Calculated properties

compound & space group & case & functional & remark & result & lab value \\
\hline
GePtSb & P2_1/c, monoclinic & - & r²SCAN & - & formation energy -0.46 eV/atom & - \\
Ca2NF & R-3m & - & G₀W₀@r2SCAN & - & computed least direct gap by G0W0 with spin-orbit coupling 3.58 eV; computed excess of the least direct gap over the band gap by G0W0 with spin-orbit coupling 0.00 eV & - \\
ε-H2Ti & - & - & r²SCAN & - & volume 7.2 Å³/atom & volume 7.25 Å³/atom (diffraction) \\
PbSb2S4 & R-3m & - & r²SCAN & - & volume 25.7 Å³/atom & - \\
cadmium zinc selenide CdZnSe2 & P-4m2, tetragonal & - & r2SCAN+rVV10 & - & volume 25.3 Å³/atom & - \\
K-Mg-Cd compound K2Mg8Cd9 & R-3m, rhombohedral & - & r2SCAN, from the optical spectrum & - & plasma energy of the free electrons 4.26 eV & - \\
europium telluride EuTe2 & P4/nmm, tetragonal & - & r2SCAN+rVV10 & metallic, and in good metals electrons carry most of the heat & Debye mean of the sound speeds 1.90 km/s; highest sound speed in any direction 4.00 km/s; lowest sound speed in any direction 1.43 km/s; acoustic impedance of a polycrystal 23.6 MRayl; least lattice thermal conductivity at 300 K by Cahill's model 0.37 W/(m K) & - \\
lead vanadium chloride PbV2Cl6 & R3, rhombohedral & - & r2SCAN+rVV10 & - & density 3.95 g/cm³; energy above competing phases 97 meV/atom; cohesive energy 3.89 eV/atom & - \\
CdCl2F4Hg2 & P-3m1, trigonal & - & r2SCAN+D4 & - & volume 20.7 Å³/atom & - \\
potassium niobium sulfide KNb3S6 & P2_1/m, monoclinic & wavelength: 555, thickness: 200 & PBEsol & - & least plasma energy over polarisations 0.05 eV; ratio of the second-greatest to the greatest of the three principal plasma energies 0.90; reflectance at 555 nm 25 %; plasmonic quality −ε1/ε2 at 555 nm 0.00; lightness L* 57; redness a* -2 & - \\
thallium yttrium selenide TlYSe2 & P6_3/mmc, hexagonal & - & r2SCAN+rVV10 & - & volume 28.9 Å³/atom & - \\
monoclinic ClKO3 & P2_1/m, monoclinic & - & HSE06 & - & formation energy -0.69 eV/atom & formation enthalpy -93.5 kcal/mol (monoclinic, 298 K) \\